Simulation summary

According to PBEsol, ordered HgS0.25Se0.75 (P3m1) has a shear modulus (Hill average) of 14.19 GPa, a Young's modulus (Hill average) of 39.08 GPa, an elastic constant C11 of 72.79 GPa, an elastic constant C12 of 46.47 GPa, an elastic constant C13 of 38.03 GPa and an elastic constant C33 of 84.81 GPa. According to PET-OMat-S (machine-learned potential), Al2Au (Fm-3m) (lattice parameters set to Al2Cu values) has a shear modulus (Hill average) of 12.58 GPa, a Young's modulus (Hill average) of 36.88 GPa, an elastic constant C11 of 200.7 GPa, an elastic constant C12 of 172.2 GPa, an elastic constant C44 of 11.56 GPa and a Poisson's ratio (Hill average) of 0.466. According to LDA, fcc copper (remark: doubtful) has a shear modulus (Hill average) of 65.34 GPa, a Young's modulus (Hill average) of 176.7 GPa, an elastic constant C11 of 243.7 GPa, an elastic constant C12 of 176.4 GPa, an elastic constant C44 of 101.7 GPa and a Poisson's ratio (Hill average) of 0.352. When it is measured, the shear modulus is 48 GPa (fcc), the Young's modulus is 117 GPa (bulk material), the C11 is 168.4 GPa (fcc), the C12 is 123 GPa (fcc, single crystal, 298 K), the C44 is 75.4 GPa (at room temperature, by averaging published measurements, on single crystals) and the Poisson's ratio is 0.35 (298 K). At the PBE+D3(BJ) level, LiBeAs (P4/nmm) shows a shear modulus (Hill average) of 41.14 GPa, a Young's modulus (Hill average) of 101.1 GPa, an elastic constant C11 of 173.4 GPa, an elastic constant C12 of 5.73 GPa and an elastic constant C13 of 24.52 GPa. At the PET-OMat-S+D3(BJ) (machine-learned potential) level, Bi3SbSTe5 (P1) shows a shear modulus (Hill average) of 17.49 GPa, a Young's modulus (Hill average) of 45.17 GPa, a Poisson's ratio (Hill average) of 0.291, a longitudinal speed of sound in a polycrystal of 2.840 km/s, a transverse speed of sound in a polycrystal of 1.542 km/s and an elastic Debye temperature of 161.3 K. According to SevenNet-0 (machine-learned potential), cobalt aluminide (Pm-3m) (lattice parameters set to RuAl values) has a shear modulus (Hill average) of 34.93 GPa, a Young's modulus (Hill average) of 89.45 GPa, an elastic constant C11 of 96.76 GPa, an elastic constant C12 of 53.43 GPa, an elastic constant C44 of 48.12 GPa and a Poisson's ratio (Hill average) of 0.280. Experiment gives unstrained CoAl (B2, Pm-3m) a Young's modulus of 294 GPa. According to PET-OMat-S (machine-learned potential), HfZr3N4 (R-3m) has a shear modulus (Hill average) of 131.0 GPa, a Young's modulus (Hill average) of 332.4 GPa, an elastic constant C11 of 407.8 GPa, an elastic constant C12 of 144.9 GPa, an elastic constant C13 of 170.3 GPa and an elastic constant C33 of 371.1 GPa. According to PET-OMat-S (machine-learned potential), tin(IV) selenide (I-42d) has a shear modulus (Hill average) of 5.78 GPa, a Young's modulus (Hill average) of 14.09 GPa, an elastic constant C11 of 16.06 GPa, an elastic constant C12 of -0.98 GPa, an elastic constant C13 of 10.63 GPa and an elastic constant C33 of 21.05 GPa. At the r²SCAN level, omeiite (OsAs2) (Pnnm) shows a shear modulus (Hill average) of 135.5 GPa, a Young's modulus (Hill average) of 325.5 GPa, a Poisson's ratio (Hill average) of 0.201, a longitudinal speed of sound in a polycrystal of 5.720 km/s and a transverse speed of sound in a polycrystal of 3.498 km/s. According to PET-OMAD-S+D3(BJ) (machine-learned potential), tin(IV) sulfide (I-42d) has a shear modulus (Hill average) of 13.92 GPa, a Young's modulus (Hill average) of 35.04 GPa, an energy relative to the Fd-3m structure of 152.9 meV/atom, a Poisson's ratio (Hill average) of 0.258, a longitudinal speed of sound in a polycrystal of 3.215 km/s and a transverse speed of sound in a polycrystal of 1.835 km/s. According to LDA, altaite (lead(II) telluride) has a shear modulus (Hill average) of 29.81 GPa, a Young's modulus (Hill average) of 74.36 GPa, an elastic constant C11 of 138.5 GPa, an elastic constant C12 of 4.22 GPa, an elastic constant C44 of 16.08 GPa and a longitudinal speed of sound in a polycrystal of 3.209 km/s. Measurements on it find a shear modulus of 22 GPa (cubic, polycrystal, 293 K, isotropic average from single-crystal data), a Young's modulus of 56 GPa (cubic, polycrystal, 293 K), a C11 of 107.95 GPa (altaite, 298 K), a C12 of 7.7 GPa (single crystal, 298 K, adiabatic), a C44 of 13 GPa (altaite, 298 K) and a longitudinal speed of sound of 2910 m/s (300 K, ultrasonic pulse-echo). According to PET-MAD-S 1.6 (machine-learned potential), Ga3AlN2P2 (P3m1) has a shear modulus (Hill average) of 65.07 GPa, a Young's modulus (Hill average) of 164.8 GPa, an elastic constant C11 of 198.3 GPa, an elastic constant C12 of 69.94 GPa, an elastic constant C13 of 66.59 GPa and an elastic constant C33 of 263.8 GPa.